compound & space group & method & remark & formation energy per atom [eV per atom] & experiment \\
\hline
hexagonal ScPd$_2$Ga & P6$_3$/mmc, #194 & DFT-PBEsol & - & -0.86 & - \\
C49 TiSi2 & Cmcm & DFT-r2SCAN & - & -0.55 & TiSi2 (Fddd): formation enthalpy = -170.9 kJ/mol (powder, high-temperature calorimetry) \\
cubic Sr$_2$SiGeS$_6$ & Fm-3m, #225 & WC & - & -0.93 & - \\
orthorhombic NaNb$_3$O$_8$ & Ibam, #72 & DFT-HSE06 & doubtful: it includes the strain energy of another functional's geometry & -2.73 & - \\